Computed values

At the r²SCAN level, Si2N2O in Cmc21 shows a lattice constant a of 8.888 Å, a lattice constant b of 5.502 Å, a lattice constant c of 4.856 Å, a density of 2.803 g/cm³, a mean distance to the nearest neighbour of 1.663 Å and a shortest distance between two atoms of 1.625 Å. Measurements on it find a = 8.872, b = 5.492, c = 4.849 Å (diffraction, on the paper's own axes) and a density of 2.84 g/cm³ (sinoite, calculated density).
At the PBE+D3(BJ) level, O substituting for N in AlBNP in P-6m2 (1 in 12) (remark: doubtful) shows a substitution energy of -3.4 eV.
At the GGA-PBEsol level, a (112̄0)-oriented CdMnTe₂ surface in No. 164 (4.1 Å film) shows a mean distance to the nearest neighbour of 2.825 Å, a distance between the film's outermost nuclei of 2.877 Å and a shortest distance between two atoms of 2.797 Å.
According to r²SCAN, a neutral phosphorus vacancy (site 2 of 2) in ordered InP₀.₄As₀.₂Sb₀.₄ in No. 8 (30-atom cell, from the pure elements) (remark: doubtful) has a defect formation energy of 2.6 eV.